Calculated properties

Task: estimate the optB88-vdW result for CdCu2O3 (Pmmn).
Answer: density of states within about 0.4 eV of the Fermi level 0.316 states/eV per atom

Q: What does PET-OMat-S (machine-learned potential) give for AgPd2Sn (No. 123)?
A: The volume is 17.5 Å³ per atom.

Task: estimate the AM05 result for MgAl3 (Pm-3m).
Answer: density of states within about 0.2 eV of the Fermi level 0.338 states/eV per atom

Q: What does PET-OMat-S (machine-learned potential) give for MgO3V (No. 63)?
A: The lowest optical phonon at the zone centre (negative if imaginary) is 91.44 cm⁻¹.

In experiments on Mg0.75Cd0.25Te (alloy, F-43m), the band gap is 2.8 eV (film).
Task: estimate the GGA-PBEsol result for ordered Mg0.75Cd0.25Te (No. 215) (-1.5% strain applied along the [111] axis).
Answer: calculated smallest direct gap 1.744 eV

Task: estimate the GGA-PBEsol result for InGa5P3As3 (P3m1) (on the lattice of InGa5P3Sb3) (remark: without LO-TO splitting).
Answer: top optical phonon 316 cm⁻¹

Task: estimate the MACE-MPA-0 (machine-learned potential) result for TaZnGaAl (I-4m2).
Answer: shear modulus (Hill average) 88.86 GPa, Young's modulus (Hill average) 220.9 GPa, elastic constant C11 227.5 GPa, elastic constant C12 143.1 GPa, elastic constant C13 73.36 GPa and elastic constant C33 257.9 GPa

Q: What does GGA-PBEsol give for Y2ScInN4 (Cmmm) (remark: doubtful)?
A: The static permittivity is 94.7.

Measurements on GeLi2S4Zn (α, orthorhombic) find a band gap of 4.07 eV.
Task: estimate the PBEsol+U result for GeLi2S4Zn (No. 121).
Answer: calculated band gap 2.14 eV

Task: estimate the GGA-PBEsol result for BrCaClCs2I2 (No. 71).
Answer: bulk modulus 15 GPa

Q: What does Stillinger-Weber (force field) give for ordered Cd0.4Hg0.4Zn0.2Te (No. 8)?
A: The bulk modulus is 44 GPa.

Task: estimate the GGA-PBEsol result for ZrW2MoSi8 (Pmmm).
Answer: volume 14.0 Å³ per atom

Q: What does optB88-vdW give for Ir2AuZn3 (P4/mmm)?
A: The volume is 14.3 Å³ per atom.

Task: estimate the PET-OMat-S (machine-learned potential) result for Pt6TaV (No. 65) (+0.8% (001) biaxial strain).
Answer: energy relative to the unstrained cell 2.703 meV/atom and mean in-plane stress, positive in tension 3.460 GPa

Q: What does GGA-PBEsol give for B2 rhodium aluminide (+2% strain applied along the [110] axis)?
A: The volume is 13.3 Å³ per atom.

Q: What does GAM give for Al2Au3Zn (No. 123)?
A: The bulk modulus is 108 GPa.

Task: estimate the r²SCAN result for F6MoSr (No. 87) (+1% strain applied along the [110] axis) (remark: doubtful: the run may have ended in a false, metastable or unconverged electronic or spin state; without LO-TO splitting).
Answer: top optical phonon 635 cm⁻¹

Task: estimate the HSE result for AuGa3Sc2 (No. 156).
Answer: lowest optical phonon at the zone centre (negative if imaginary) 97.18 cm⁻¹

Task: estimate the PET-OMAD-S+D3(BJ) (machine-learned potential) result for Zr2N2Se (P63/mmc) (-0.5% biaxial strain in the (0001) plane) (remark: without LO-TO splitting).
Answer: top optical phonon 620 cm⁻¹

Task: estimate the rVV10 result for Nb2PdS4Se2 (No. 12) (-1% strain applied along the [010] axis).
Answer: lowest optical phonon at the zone centre (negative if imaginary) 73.42 cm⁻¹

Q: What does SG4 give for AgPd (No. 129) (superlattice, 2/2 stacking)?
A: The volume is 15.5 Å³ per atom.

Task: estimate the r²SCAN result for Al2LaSiZn (No. 107).
Answer: calculated band gap 0.00 eV

Task: estimate the r²SCAN result for wurtzite beryllium telluride (No. 186) (-0.75% (11-20) biaxial strain).
Answer: volume 22.4 Å³ per atom

Task: estimate the PET-OMAD-S (machine-learned potential) result for Cu2CdSnS2Se2 (C2) (+1.5% biaxial strain in the (001) plane) (remark: without LO-TO splitting).
Answer: top optical phonon 306 cm⁻¹

Q: What does GGA-PBEsol give for Sr2PdZn (R3m)?
A: The calculated band gap is 0.00 eV.

Task: estimate the r²SCAN result for ordered Ta0.5Nb0.5Pt (No. 12).
Answer: shortest distance from Pt to its first shell of neighbours 2.776 Å and longest distance from Pt to its first shell of neighbours 2.909 Å

Q: What does rVV10 give for CaF2-type cobalt disilicide (-3% [111] uniaxial strain, lateral dimensions fixed)?
A: The density of states within about 0.2 eV of the Fermi level is 0.350 states/eV per atom, the mean Fermi velocity is 7.273 10⁵ m/s, the energy relative to the unstrained cell is 11.70 meV/atom and the uniaxial stress, positive in tension is -9.562 GPa.

Task: estimate the HSEsol result for hexagonal CoGeMn.
Answer: volume 12.7 Å³ per atom

Task: estimate the r²SCAN result for F6IRb (No. 166) (remark: doubtful: two programs disagree under PBEsol).
Answer: lattice constant c 7.852 Å

Q: What does PET-OMat-S (machine-learned potential) give for ordered Mg0.5Hg0.5Se0.5Te0.5 (No. 156)?
A: The lowest optical phonon at the zone centre (negative if imaginary) is 19.61 cm⁻¹.

Q: What does r²SCAN give for AlOY3 (No. 221)?
A: The density of states within about 0.2 eV of the Fermi level is 0.579 states/eV per atom, the Drude plasma energy (mean over directions) is 3.988 eV and the resistivity times mean free path, ρλ (mean over directions) is 14.90 10⁻¹⁶ Ω m².

As measured, Te (hexagonal, P3121) has a band gap of 0.32 eV (electrical conductivity).
Task: estimate the HSE result for Te (tellurium) (No. 148).
Answer: calculated band gap 1.47 eV